First-principles data

At the HSE03 level, a neutral Zn vacancy (site 5 of 6) in ScNi2Zn10 (P-1) (26-atom cell) shows a DOS near EF (about ±0.4 eV) of 0.347 states/eV per atom.
According to HSEsol, BaNiRuGe2 (I-4m2) has a DOS near EF (about ±0.4 eV) of 0.244 states/eV per atom.
According to MACE-MPA-0 (machine-learned potential), In₂Mg₆Sr (P4/mmm) has a B0 of 34 GPa.
According to r2SCAN, a (110)-oriented slab of ordered GaP₀.₅As₀.₅ (thickness t ≈ 10 Å) has an ionisation energy of 5.04 eV.
At the HSE06 level, BiTi₃ (C2) shows a DOS near EF (about ±0.4 eV) of 0.614 states/eV per atom.
At the AM05 level, Fe substituting for Pd in MoSi2-type Ti2Pd (I4/mmm) (1 in 9) (remark: doubtful: it includes the strain energy of another functional's geometry) shows a substitutional energy of 0.86 eV.
Experimentally, SnSrO3 (Pnma) has an ionisation energy of 7.923 eV (film, 11 nm, in situ UPS). At the HISS level, a (112̄0) slab of SnSrO₃ (R3̄c) (t_film = 5.8 Å) shows an ionisation energy of 7.17 eV.
According to r2SCAN+rVV10, titanium incorporated on the yttrium sublattice (site 1 of 3) in NiY₆I₁₀ (P1̄) (1 of 12 replaced) has a total spin moment ms of the cell of 1 μB and a maximum atom-resolved spin moment of 1.099 μB.